GGA-PBE run on Li2Ag2Sn2Sb3As in Fmm2 finished: density = 5.537 g/cm^3, average distance from each atom to its closest neighbor = 2.719 angstrom, unit-cell parameter a = 9.257 angstrom, lattice parameter b = 9.419 angstrom, length of lattice vector c = 12.48 angstrom, mean bond length at the Sb site for 6-fold coordination = 2.884 angstrom
GGA-PBEsol run on Hf2Zr2Nb2C3N3 in Pm, no. 6 finished: density = 9.604 g/cm^3, average distance from each atom to its closest neighbor = 2.234 angstrom, unit-cell parameter a = 5.565 angstrom, lattice parameter b = 3.202 angstrom, length of lattice vector c = 7.794 angstrom, interaxial angle β in the conventional cell = 90.03 deg
GGA-PBE run on Hf7ZrSi8 in C2 finished: density = 9.463 g/cm^3, average distance from each atom to its closest neighbor = 2.572 angstrom, unit-cell parameter a = 8.357 angstrom, lattice parameter b = 9.855 angstrom, length of lattice vector c = 7.453 angstrom, interaxial angle β in the conventional cell = 116.5 deg
PBE+D3(BJ) run on Al6Ga2Te2Se3S3 in P3m1, no. 156 finished: density = 3.743 g/cm^3, average distance from each atom to its closest neighbor = 2.454 angstrom, unit-cell parameter a = 3.761 angstrom, length of lattice vector c = 32.22 angstrom, mean bond length at the Ga site for 4-fold coordination = 2.451 angstrom, mean bond length at the Al site for 4-fold coordination = 2.492 angstrom
GGA-PBEsol run on TaNbN2 in C2 finished: density = 11.76 g/cm^3, average distance from each atom to its closest neighbor = 2.200 angstrom, unit-cell parameter a = 4.084 angstrom, lattice parameter b = 10.22 angstrom, length of lattice vector c = 6.457 angstrom, interaxial angle β in the conventional cell = 108.4 deg
GGA-PBEsol run on ordered LaMg1.5Cd2.5 in Amm2, no. 38 finished: density = 6.044 g/cm^3, average distance from each atom to its closest neighbor = 2.894 angstrom, unit-cell parameter a = 6.408 angstrom, lattice parameter b = 6.957 angstrom, length of lattice vector c = 11.25 angstrom, mean bond length at the Cd site for 5-fold coordination = 2.825 angstrom
GGA-PBE run on hexagonal zirconium ruthenium phosphide finished: density = 8.045 g/cm^3, average distance from each atom to its closest neighbor = 2.551 angstrom, unit-cell parameter a = 6.469 angstrom, length of lattice vector c = 3.815 angstrom, mean bond length at the Zr site for 11-fold coordination = 2.862 angstrom [measured: a = 6.459, c = 3.778 Å (powder X-ray diffraction)]
GGA-PBEsol run on thallium magnesium chloride (TlMgCl3) in P6_3/mmc, no. 194 finished: density = 4.520 g/cm^3, average distance from each atom to its closest neighbor = 2.664 angstrom, unit-cell parameter a = 6.839 angstrom, length of lattice vector c = 6.078 angstrom, mean bond length at the Tl site for 12-fold coordination = 3.527 angstrom
GGA-PBEsol run on MgLu2 in R32, no. 155 finished: density = 7.901 g/cm^3, average distance from each atom to its closest neighbor = 3.310 angstrom, unit-cell parameter a = 5.759 angstrom, length of lattice vector c = 16.43 angstrom, mean bond length at the Lu site for 12-fold coordination = 3.335 angstrom
GGA-PBE run on tetragonal SrHfO3 in I4/mcm finished: density = 7.516 g/cm^3, average distance from each atom to its closest neighbor = 2.193 angstrom, unit-cell parameter a = 5.774 angstrom, length of lattice vector c = 8.327 angstrom, mean bond length at the Hf site for 6-fold coordination = 2.086 angstrom [measured: SrHfO3 (perovskite): density 7.74 g/cm³ (from unit-cell volume)]
GGA-PBE run on CoIrNi2Si4 in P2_1/m, no. 11 finished: density = 7.807 g/cm^3, average distance from each atom to its closest neighbor = 2.318 angstrom, unit-cell parameter a = 5.234 angstrom, lattice parameter b = 3.309 angstrom, length of lattice vector c = 11.81 angstrom, interaxial angle β in the conventional cell = 90.12 deg
GGA-PBE run on Mg6As2BiSb in Fmm2, no. 42 finished: density = 3.794 g/cm^3, average distance from each atom to its closest neighbor = 2.758 angstrom, unit-cell parameter a = 8.845 angstrom, lattice parameter b = 9.363 angstrom, length of lattice vector c = 13.24 angstrom, mean bond length at the Sb site for 6-fold coordination = 2.865 angstrom
r²SCAN run on Hf5TiCr2N8 in I4/mmm, no. 139 finished: density = 11.06 g/cm^3, average distance from each atom to its closest neighbor = 2.159 angstrom, unit-cell parameter a = 4.439 angstrom, length of lattice vector c = 17.62 angstrom, mean bond length at the Ti site for 6-fold coordination = 2.237 angstrom, mean bond length at the Hf site for 6-fold coordination = 2.217 angstrom
GGA-PBEsol run on AlInB4N3P3 in Cm, no. 8 finished: density = 4.002 g/cm^3, average distance from each atom to its closest neighbor = 1.776 angstrom, unit-cell parameter a = 11.63 angstrom, lattice parameter b = 3.040 angstrom, length of lattice vector c = 7.790 angstrom, interaxial angle β in the conventional cell = 105.4 deg
GGA-PBEsol run on YScAl3N5 in Cm, no. 8 finished: density = 4.628 g/cm^3, average distance from each atom to its closest neighbor = 2.066 angstrom, unit-cell parameter a = 10.08 angstrom, lattice parameter b = 3.034 angstrom, length of lattice vector c = 7.562 angstrom, interaxial angle β in the conventional cell = 117.9 deg
r²SCAN run on LaGe2NbO8 in I-4m2, no. 119 finished: density = 5.487 g/cm^3, average distance from each atom to its closest neighbor = 1.842 angstrom, unit-cell parameter a = 6.996 angstrom, length of lattice vector c = 6.246 angstrom, mean bond length at the Ge site for 4-fold coordination = 1.763 angstrom